DFT results

Formula  Symmetry  Case  measured  Functional  Atomic volume [Å³ per atom]
cubic perovskite BaMoO3  Pm-3m  at 20 GPa  -  DFT (r2SCAN)  12.1
Al8BC5  R-3m  -0.8% uniaxial strain along [0001]  -  PET-OMat-S (machine-learned potential)  11.9
InGa2Al3N6  #157  -  -  PBE+D3  11.6
MnFePtNi9  #99  -  -  DFT-PBE  11.6
PbB2GeO6  R-3  -1% biaxial strain in the (0001) plane  -  DFT-PBE  11.3
TeMoO6  P4/mmm  -  -  MACE-MPA-0 (machine-learned potential)  14.1
MoSi2-type AlAu2  -  -  -  DFT (r2SCAN)  16.4
AgCd2FeTe4  #8  +2% equibiaxial strain in (001)  -  SevenNet-l3i5 (machine-learned potential)  34.2
NaYBi6  #123  at p = 1.5 GPa  -  PET-OMAD-S (machine-learned potential)  28.3
Ta4GeC3  P-43m  +1.5% uniaxial strain along [001]  -  DFT (r2SCAN)  16.2
CsReN2F2  #15  -1% [100] uniaxial strain  -  DFT-PBEsol  18.6
2H delafossite copper gallium oxide  -  -  CuGaO2 (R-3m): volume 11.32 Å³/atom (diffraction)  MACE-MPA-0 (machine-learned potential)  11.5
RuCoSi2  #4  -3% equibiaxial strain in (001)  -  MACE-MPA-0 (machine-learned potential)  11.7
PbSi5C3Ge3  #156  -  -  rev-vdW-DF2  16.0
GeSi3  #156  -2% equibiaxial strain in (10-10)  -  Tersoff (force field)  20.1
thallium bismuth selenide  #166  -1% equibiaxial strain in (0001)  -  DFT-PBEsol  28.4
tin antimonide  #123  +0.75% [110] uniaxial strain  unstrained SnSb (Fm-3m): volume 28.79 Å³/atom (diffraction)  PET-OMAD-S (machine-learned potential)  28.3
CdPbO3  Pm-3m  -  -  MACE-MPA-0 (machine-learned potential)  14.8
calcium fluoride  #58  -  CaF2 (Fm-3m): volume 13.50 Å³/atom (100 K, diffraction)  DFT-PBEsol  15.7
cubic perovskite cesium cadmium fluoride  #221  -  -  DFT-PBE  19.0
Sn2Pd3Ge  #166  -  -  DFT-PBE  18.6
TaMo3As4  P-6m2  +1% uniaxial strain along [0001]  -  optB88-vdW  17.1
InBNP  #156  -  -  DFT-PBEsol  13.7
YSc2N3  Immm  -0.5% uniaxial strain along [100]  -  SevenNet-l3i5 (machine-learned potential)  12.7
InGaAl2N4  #8  -  -  DFT-PBEsol  11.9
ScRh6C2S2  #6  +2% equibiaxial strain in (100)  -  DFT-PBE  14.0
BaSnO2S  #123  at p = 3 GPa  -  PET-OMAD-S (machine-learned potential)  17.2
nickel oxide  #129  -  NiO (Fm-3m): volume 9.11 Å³/atom (diffraction)  vdW-DF2  12.0
HfWNi2  #47  -  -  WC  14.0
Ta2AlN3  #71  at p = 8 GPa  -  DFT-PBEsol  9.6
alumina  #160  +0.75% [11-20] uniaxial strain  unstrained Al2O3 (R-3c): volume 8.48 Å³/atom (diffraction)  DFT-PBE  9.3
HfIrGe2Si2  #5  at p = 5 GPa  -  DFT (LDA)  14.6